First-principles data

| Compound | Symmetry | experiment | Method | Volume per atom [A^3/atom] |
|---|---|---|---|---|
| NiCu$_{4}$Zn$_{3}$ | C2/m | - | r²SCAN | 12.0 |
| (H$_{3}$O)I·2H$_{2}$O | Cc | - | r2SCAN+rVV10 | 10.6 |
| Rb2NaInI4 | P2/m | - | r2SCAN+rVV10 | 42.8 |
| Rb$_{3}$Tb$_{2}$YO$_{6}$ | C2/m | - | r²SCAN | 17.2 |
| Er$_{3}$NiAl$_{3}$Ge$_{2}$ | P-62m | volume 18.65 Å³/atom (295 K, diffraction) | r²SCAN | 18.6 |
| ScMgCu | P-62m | - | r²SCAN | 18.6 |
| WNi$_{2}$RhPt$_{2}$ | Pmc2$_{1}$ | - | r²SCAN | 13.6 |
| In$_{15}$GaBi$_{4}$ | P4/mmm | - | r2SCAN+rVV10 | 26.9 |
| FeRh$_{15}$Ir$_{4}$ | P4/mmm | - | r²SCAN | 13.8 |
| TaV$_{2}$Sb | P4$_{2}$/mmc | - | r²SCAN | 16.1 |
| LaGaSi | I4$_{1}$md | - | r²SCAN | 22.4 |
| Bi$_{2}$SnSe$_{4}$ | Cmcm | - | r2SCAN+rVV10 | 28.6 |
| Ca$_{3}$Mg$_{2}$Zn$_{2}$ | C2/m | - | r²SCAN | 27.1 |
| Tl$_{2}$Pu$_{3}$TeO$_{12}$ | P-1 | - | r2SCAN+U | 19.1 |
| Nb$_{5}$Ru$_{6}$Ge | Immm | - | r²SCAN | 15.4 |
| C$_{3}$H$_{7}$ClFN | P2$_{1}$/c | volume 9.50 Å³/atom (93 K, diffraction) | r2SCAN+rVV10 | 8.8 |
| MgNiGe2O6 | P21/c | - | r2SCAN+U | 11.2 |
| Ba$_{2}$InPaO$_{6}$ | Fm-3m | - | r²SCAN | 16.1 |
| HfPdAu | Cmmm | - | r²SCAN | 17.6 |
| KLiZrO$_{3}$ | Cmcm | - | r²SCAN | 13.6 |
| TlAgCd$_{2}$Cl$_{8}$ | P2/m | - | r2SCAN+rVV10 | 24.8 |
| DyZn$_{5}$Al$_{3}$ | I4/mmm | - | r²SCAN | 16.4 |
| Na$_{6}$VBr$_{6}$Cl$_{2}$ | Fm-3m | - | r2SCAN+U+rVV10 | 25.4 |
| BaTb2Te4 | Pnma | volume 35.22 Å³/atom (diffraction) | r2SCAN+rVV10 | 35.4 |
| CuAl$_{3}$Se$_{5}$ | P1 | - | r²SCAN | 23.4 |
| C2H3Cl3 | Pnma | volume 16.98 Å³/atom (220 K, diffraction) | r2SCAN+rVV10 | 15.5 |
| LaRu$_{2}$Ga$_{2}$ | I4/mmm | - | r²SCAN | 19.0 |
| Ba$_{5}$(AsO$_{4}$)$_{3}$S | P2$_{1}$/m | - | r²SCAN | 18.0 |
| Sr$_{2}$PdIn$_{3}$ | Cm | - | r²SCAN | 27.7 |
| NaSr$_{2}$TeO$_{6}$ | P2$_{1}$/c | - | r²SCAN | 14.0 |
| Nb$_{4}$ZnC$_{2}$S | P-6m2 | - | r²SCAN | 14.1 |
| Na(N$_{2}$H$_{4}$)$_{2}$(BH$_{4}$) | Cc | - | r²SCAN | 8.3 |